DFT results

Q: What does rev-vdW-DF2 give for Ba1 Mg3 Te4 (P4/mmm, no. 123)?
A: The cell volume per atom is 32.4 Å3/atom.

Task: estimate the HSE06+D3 result for H1 Si1 (R-3m, no. 166).
Answer: cell volume per atom 16.8 Å3/atom
Experimentally, H1 Si1 (P-3m1) has a volume of 17.15 Å³/atom (diffraction).

Q: What does DFT (PBEsol) give for F8 Mg1 Y2 (C2/m, no. 12)?
A: The cell volume per atom is 12.9 Å3/atom.

Q: What does WC give for KRbHgTe (F-43m)?
A: The cell volume per atom is 36.1 Å3/atom.

Task: estimate the DFT-LDA result for Na3LaO3 (Pm-3m).
Answer: cell volume per atom 15.7 Å3/atom

Task: estimate the PET-OMAD-S+D3(BJ) (machine-learned potential) result for Ge1 O4 Sn1 (I41md, no. 109).
Answer: cell volume per atom 10.7 Å3/atom

Q: What does DFT (PBEsol) give for Ba3 Be1 N2 O1 (P4/mmm, no. 123)?
A: The cell volume per atom is 20.0 Å3/atom.

Task: estimate the DFT (r2SCAN) result for Li3NbO4 (I-42m).
Answer: cell volume per atom 11.3 Å3/atom
Experiment gives Li3NbO4 (C2/m) a volume of 9.39 Å³/atom (20 K, diffraction).

Q: What does PET-OMat-S (machine-learned potential) give for Au3 Li1 Y4 (P4/mmm, no. 123)?
A: The cell volume per atom is 23.8 Å3/atom.

Task: estimate the SG4 result for Ge2 Si1 Sn1 (P3m1, no. 156) (ε_[1-100] = +4.5%, uniaxial).
Answer: cell volume per atom 25.2 Å3/atom

Task: estimate the DFT (PBEsol) result for CsNbF6 (cesium hexafluoroniobate) (R-3m, no. 166).
Answer: cell volume per atom 19.6 Å3/atom
Measurements on CsNbF6 (R-3) find a volume of 18.22 Å³/atom (diffraction).

Task: estimate the DFT (PBEsol) result for Mg1 O5 Si1 Ti1 (Cc, no. 9).
Answer: cell volume per atom 11.1 Å3/atom